{"compound": "PtNb₇", "space_group": "I4/mmm", "method": "DFT (PBEsol)", "mean atomic volume [Å^3/atom]": 17.1}
{"compound": "Tl₂SrBaI₆", "space_group": "R3", "system": "+4.5% uniaxial strain along [0001]", "method": "r2SCAN meta-GGA", "mean atomic volume [Å^3/atom]": 50.7}
{"compound": "C₅H₃Cl₂HgI₂P", "space_group": "C2/c", "method": "r2SCAN+D3(BJ)", "mean atomic volume [Å^3/atom]": 21.0}
{"compound": "C22H14N2", "space_group": "P21/c", "system": "at 4.5 GPa", "method": "HSE06+D3(BJ)", "mean atomic volume [Å^3/atom]": 7.7, "experiment": "C22H14N2 (P21/c) at ambient pressure: volume = 9.59 Å³/atom (293 K, diffraction)"}
{"compound": "modified spinel Mg₂SiO₄", "system": "at 20 GPa", "method": "rigid-ion Morse (force field)", "mean atomic volume [Å^3/atom]": 9.0, "experiment": "Mg2SiO4 (Imma) at ambient pressure: volume = 9.61 Å³/atom (diffraction)"}
{"compound": "MgCdB4", "space_group": "Pmma", "method": "r2SCAN meta-GGA", "mean atomic volume [Å^3/atom]": 10.3}
{"compound": "Sn₂In₂Au₅", "space_group": "P-3m1", "system": "at 1 GPa", "method": "DFT (PBEsol)", "mean atomic volume [Å^3/atom]": 21.0}
{"compound": "In6N5As", "space_group": "P31m", "system": "-0.8% uniaxial strain along [11-20]", "method": "r2SCAN meta-GGA", "mean atomic volume [Å^3/atom]": 17.2}
{"compound": "PdSe₂", "space_group": "C2/c", "method": "r2SCAN+D3(BJ)", "mean atomic volume [Å^3/atom]": 20.3, "experiment": "PdSe2 (Pbca): volume = 21.20 Å³/atom (diffraction)"}
{"compound": "Cu2HgSnSeS2Te", "space_group": "Cm", "method": "r2SCAN meta-GGA", "mean atomic volume [Å^3/atom]": 24.3}
{"compound": "Ni₄Pd₃Pt", "space_group": "I4/mmm", "system": "+1.5% biaxial strain in the (001) plane", "method": "DFT (PBEsol)", "mean atomic volume [Å^3/atom]": 12.8}
{"compound": "C₆H₄Br₂O₂Se", "space_group": "Pc", "system": "at 0.5 GPa", "method": "rVV10", "mean atomic volume [Å^3/atom]": 13.2, "experiment": "C6H4Br2O2Se (Pc) at ambient pressure: volume = 13.96 Å³/atom (120 K, diffraction)"}
{"compound": "MoBaSe₃", "space_group": "P6₃/mmc", "method": "optPBE-vdW", "mean atomic volume [Å^3/atom]": 26.5}
{"compound": "Zn₃Cd₃S₂Se₄", "space_group": "Pm", "system": "+1.6% biaxial strain in the (001) plane", "method": "Stillinger-Weber (force field)", "mean atomic volume [Å^3/atom]": 24.6}
{"compound": "SnTiS₂Te₂", "space_group": "P-3m1", "method": "rev-vdW-DF2", "remark": "doubtful: it relaxed to a cell whose proportions differ from the given one's by over 8%", "mean atomic volume [Å^3/atom]": 24.4}
{"compound": "AlBrI2", "space_group": "P-1", "system": "at 4 GPa", "method": "PET-OMat-S+D3(BJ) (machine-learned potential)", "mean atomic volume [Å^3/atom]": 30.3}
{"compound": "LaIrSi", "space_group": "P213", "system": "at 2 GPa", "method": "DFT (PBEsol)", "mean atomic volume [Å^3/atom]": 21.1, "experiment": "LaIrSi (P213) at ambient pressure: volume = 21.47 Å³/atom (diffraction)"}
{"compound": "zinc blende IrN", "method": "HSE06 hybrid DFT", "mean atomic volume [Å^3/atom]": 12.1}
{"compound": "Co₁₇La₂", "space_group": "R-3m", "method": "DFT (PBEsol)", "mean atomic volume [Å^3/atom]": 12.5}
{"compound": "LuCsCl₂Br₂", "space_group": "R3m", "system": "at 0.5 GPa", "method": "DFT (PBEsol)", "mean atomic volume [Å^3/atom]": 31.8}
{"compound": "WCr2PtC", "space_group": "P4/mmm", "system": "+1% biaxial strain in the (001) plane", "method": "HSE06 hybrid DFT", "mean atomic volume [Å^3/atom]": 13.1}
{"compound": "TiTa2Mo", "space_group": "F-43m", "method": "EAM (force field)", "mean atomic volume [Å^3/atom]": 17.1}
{"compound": "Ga2TeSe", "space_group": "P-3m1", "system": "P-3m1 order with 0% unlike pairs", "method": "DFT-LDA", "mean atomic volume [Å^3/atom]": 26.1}
{"compound": "Sr₂NaKCl₆", "space_group": "R3", "system": "-0.8% biaxial strain in the (10-10) plane", "method": "HSE06 hybrid DFT", "mean atomic volume [Å^3/atom]": 31.4}